Computed values

Crystal	Space group	System	Functional	Remark	Volume [Å³ per atom]	lab value
monoclinic ZnWO4	-	+1% isotropic strain within the (010) plane	r²SCAN	-	11.1	unstrained ZnWO4 (P2/c): volume = 11.03 Å³/atom (diffraction)
Fe4CoAl2	R-3m	2 GPa	CHGNet 0.3.0 (machine-learned potential)	-	11.5	-
Al5As4Sb	Imm2	-	DFT-LDA	-	23.6	-
Hg4Zn2S3Te3	P3m1	at 4.5 GPa	Stillinger-Weber (force field)	-	25.6	-
WIrO4	Cmmm	-	PET-OMAD-S (machine-learned potential)	-	11.0	-
FeCoPd4Ni5	Cm	-1.5% isotropic strain within the (001) plane	EAM (force field)	-	12.5	-
ScPd2Ga4	R-3m	-2% uniaxial strain parallel to [11-20]	HSE12s	-	16.7	-
Np2Pd2In	P4/mbm	-	HSE	not the ground state	23.5	-